Simulation summary

Q: What does PBEsol give for a film with its surfaces parallel to the (001) planes of NiCu intermetallic (film thickness ca. 8 Å, Miller–Bravais indices {10-11} in the hexagonal parent, Pt substitution at the outermost Cu positions)?
A: The net spin moment is 0.19 μB per atom.

Q: What does HSE06 give for Ga4NPAs2 in I-42m?
A: The theoretical bandgap energy is 1.00 eV.

Q: What does HSE06 give for a (100) film of SrPdAuAs2 (about 9 Å thick (on the ordered crystal's own axes), with Ag for the outermost Au)?
A: The theoretical bandgap energy is 0.00 eV.

Task: estimate the r²SCAN result for PuZn2 intermetallic in Fd-3m.
Answer: average volume per atom 18.8 Å³/atom
Experiment gives it a volume of 19.47 Å³/atom (diffraction).

Q: What does WC give for WC-type HfS?
A: The density of states within about 0.2 eV of the Fermi energy is 0.070 states/eV per atom.

Task: estimate the WC result for the (111) surface of Rb2NbCl6 (rubidium niobium chloride) in Fm-3m (thickness t = 11.5 Å) (remark: doubtful: it includes the strain energy of another functional's geometry).
Answer: surface energy σ 0.08 J/m2

Task: estimate the rVV10 result for ordered SnS1.6Se0.4 in C2/m.
Answer: minimum optical phonon frequency ω_min at the Γ point (imaginary modes negative) 36.49 cm⁻¹

Task: estimate the r2SCAN+D3(BJ)-ATM result for the (001) surface of NaReF6 in Fm-3m (8.4 Å film) (remark: doubtful: the run may have ended in a false, metastable or unconverged electronic or spin state).
Answer: density of states within about 0.2 eV of the Fermi energy 0.716 states/eV per atom

Task: estimate the SevenNet-l3i5 (machine-learned potential) result for Ba2Au6Tl5In intermetallic in Pm.
Answer: G_VRH 6.66 GPa, Young's modulus E in the Hill approximation 18.74 GPa, maximum zone-centre phonon frequency ω_max of the modelled cell 104.9 cm⁻¹, E_mix (ref. BaAu3In3 and BaAu3Tl3, both Pmmn) 3.162 meV/atom, Poisson's ratio from the Hill-averaged bulk and shear moduli 0.407 and speed of sound (longitudinal, polycrystalline) 1.957 km s⁻¹

Q: What does LDA give for a film with its surfaces parallel to the (010) planes of Ti3Ir2NiIn2Al (with a thickness of about 13 Å, orientation given in the ordered crystal's own axes) (remark: doubtful: the average over energy may be far from the value at the Fermi level itself, and can even change the other way)?
A: The density of states within about 0.2 eV of the Fermi energy is 0.781 states/eV per atom.

Q: What does rev-vdW-DF2 give for the V_Te^{0} defect (site 5 of 5) in Zr2Pd3Te10 (zirconium palladium telluride) in P-1 (vs. pure elements, 30 atoms/cell) (remark: doubtful: it includes the strain energy of another functional's geometry)?
A: The ΔEf is 1.60 eV.

Q: What does PBEsol give for the Pd_i^{0} defect in Pd6S (palladium sulfide) in P-31c (supercell of 42 atoms, under palladium-rich conditions)?
A: The ΔEf is 3.09 eV.